HfCo2RuB in P4/mmm, tetragonal
functional: r2SCAN meta-GGA
net spin moment: 0.00 μB/atom

C10H16Br2N2Ni in P-1, triclinic
functional: r2SCAN+rVV10 shifted to the HSE06 gap
refractive index at 589 nm in a direction 30° from the a axis: 1.68
refractive index at 589 nm in a direction 34° from the b axis: 1.75
n (λ = 589 nm, E at 27° to c): 1.79

HfPd2Zn in I4/mmm, tetragonal
functional: r2SCAN meta-GGA
average Bader volume per Hf atom: 13.0 Å^3
average Bader volume per Pd atom: 18.4 Å^3
average Bader volume per Zn atom: 13.3 Å^3

Mn2V3W(PO4)6 in P1, triclinic
functional: r2SCAN+U shifted to the HSE06 gap
n (λ = 589 nm, E at 43° to c): 1.89
n (λ = 589 nm, E at 49° to c): 1.91
refractive index at 589 nm in a direction 27° from the b axis: 1.92

CaHfAu2 in P4/mmm
functional: r2SCAN meta-GGA
C11: 126 GPa
C12: 90.5 GPa
C13: 61.7 GPa
C33: 147 GPa
C44: 34.3 GPa
C66: 49.4 GPa

Co2N in Pbcn, orthorhombic
functional: r2SCAN meta-GGA
net spin moment: 0.00 μB/atom

Sc2NiGa3 in Cm, monoclinic
functional: r2SCAN meta-GGA
distance between the nearest nickel and gallium atoms: 2.37 Å
distance between nearest gallium atoms: 2.52 Å
distance between the nearest scandium and gallium atoms: 2.85 Å
distance between the nearest scandium and nickel atoms: 2.85 Å

Ti3Cu2O in P4132, cubic
functional: r2SCAN meta-GGA
log-log slope of magnetic moment versus volume: 3.49
K: 163 GPa

RbPbGaF6 in P312, trigonal
functional: r2SCAN meta-GGA
electric field gradient (EFG) V_zz at rubidium nuclei: -1.13 ×10²¹ V/m²
η of the EFG at Rb: 0.00
Rb NQCC (absolute value): 3.66 MHz
highest ν_NQR(Rb): 1.83 MHz
electric field gradient (EFG) V_zz at lead nuclei: 18.4 ×10²¹ V/m²
η of the EFG at Pb: 0.00

PdS2O7 in P21/c, monoclinic
functional: r2SCAN meta-GGA
hydrostatic pressure coefficient of the energy gap: 0.6 meV/GPa
computed band gap volume deformation potential: -0.02 eV
computed dE_g^dir/d ln V: -0.08 eV
log-log slope of magnetic moment versus volume: 0.02
K: 29.9 GPa

CeCo2Al8 in Pbam
functional: r2SCAN meta-GGA
volume per atom: 16.0 Å^3/atom
expt.: volume 16.40 Å³/atom (293 K, diffraction)

CaMg2BiN in P4/mmm
functional: r2SCAN meta-GGA
bulk modulus divided by modulus of rigidity: 1.25
longitudinal wave speed c_L: 5.23 km/s
sound velocity v_T (shear mode): 3.26 km/s
mean sound velocity v_m: 3.59 km/s
Debye temperature (Θ_D): 400 K
κ_L,min: 0.91 W/m·K